First-principles data

[HSE06+D3] Pb24O23Se (Amm2): V/N = 20 Å3/atom
[HSE06] cubic BaZrO3 (Pm-3m): V/N = 15 Å3/atom; vs experiment: volume 14.73 Å³/atom (diffraction)
[r2SCAN+rVV10] La2SnS5 (Pbam): V/N = 22 Å3/atom
[r2SCAN] TiCrAs2 (P-3m1): V/N = 17 Å3/atom
[r2SCAN] KWTeO4F3 (P21/c), spin polarisation off: V/N = 15 Å3/atom
[r2SCAN+rVV10] ThBi2 (P4/nmm): V/N = 32 Å3/atom; vs experiment: volume 31.27 Å³/atom (diffraction)
[r2SCAN] Ca5Ge2As6 (Pbam): V/N = 24 Å3/atom
[r2SCAN] La3B2N4 (Immm): V/N = 14 Å3/atom
[r2SCAN] Fe3CoAl4 (I4/mmm): V/N = 12 Å3/atom
[r2SCAN+rVV10] Eu3Tl2 (C2/c): V/N = 32 Å3/atom
[r2SCAN] KPrSiSe4 (P21): V/N = 30 Å3/atom
[r2SCAN] Hf2Zr2Co2In5 (Pbam): V/N = 20 Å3/atom
[r2SCAN] CaCu4Al8 (I4/mmm): V/N = 15 Å3/atom
[r2SCAN] ErBiO3 (R3c): V/N = 15 Å3/atom
[r2SCAN] AgZn2GaO4 (I-42m): V/N = 13 Å3/atom
[r2SCAN+rVV10] Tb(SeO3)Cl (Pnma): V/N = 18 Å3/atom